Computed values

| Formula | Space group | Case | Functional | Remark | Result | experiment |
|---|---|---|---|---|---|---|
| ScNbO4 | C2/m | Al substituting for Sc, 1 in 6 | DD-r²SCANH | - | calculated maximum gap around the Fermi energy 5.912 eV; calculated E$_{LUMO}$ − E$_{HOMO}$ 5.912 eV | undoped ScNbO4 (monoclinic wolframite-type, P2/c): band gap = 4.8 eV (powder, UV-vis diffuse reflectance) |
| Cs$_2$SrSn$_2$Se$_4$ | C2/m, No. 12 | - | MS0 | - | calculated maximum gap around the Fermi energy 0.885 eV; calculated E$_{LUMO}$ − E$_{HOMO}$ 0.885 eV | - |
| Be$_4$SeTe$_3$ | P-4m2, No. 115 | - | TPSSh | - | calculated maximum gap around the Fermi energy 2.538 eV; calculated E$_{LUMO}$ − E$_{HOMO}$ 2.538 eV | - |
| Cs$_2$Bi$_2$O$_5$ | P1, No. 1 | N dopant on an O site (site 5 of 5), doped with 10% nitrogen | r²SCAN | doubtful: the cell isn't fully relaxed | calculated maximum gap around the Fermi energy 0.964 eV; calculated E$_{LUMO}$ − E$_{HOMO}$ 0.092 eV | - |
| BeZnS$_2$ | Pna2$_1$, No. 33 | neutral missing Zn atom, 32 atoms/cell | HSE | - | calculated maximum gap around the Fermi energy 4.163 eV; calculated E$_{LUMO}$ − E$_{HOMO}$ 0.000 eV; net magnetic moment of the simulation cell (spin only) 2 μB; maximum local spin moment 0.272 μB | - |
| GaAlPAs | P3m1 | Te substituting for P, 1 in 9 | GGA-PBEsol | - | calculated maximum gap around the Fermi energy 0.921 eV; calculated E$_{LUMO}$ − E$_{HOMO}$ 0.000 eV | - |
| Sr$_3$HfGe$_2$O$_9$ | P-3m1, No. 164 | P dopant on an O site (next to 1 Ge and 1 Hf), 1 out of 27 | r²SCANh | - | calculated maximum gap around the Fermi energy 1.889 eV; calculated E$_{LUMO}$ − E$_{HOMO}$ 1.889 eV; net magnetic moment of the simulation cell (spin only) 1 μB; maximum local spin moment 0.390 μB | - |
| Sr2As | I4/mmm | P substituting for As, 1 in 10 | PBEsol0 | doubtful | calculated maximum gap around the Fermi energy 0.565 eV; calculated E$_{LUMO}$ − E$_{HOMO}$ 0.565 eV | - |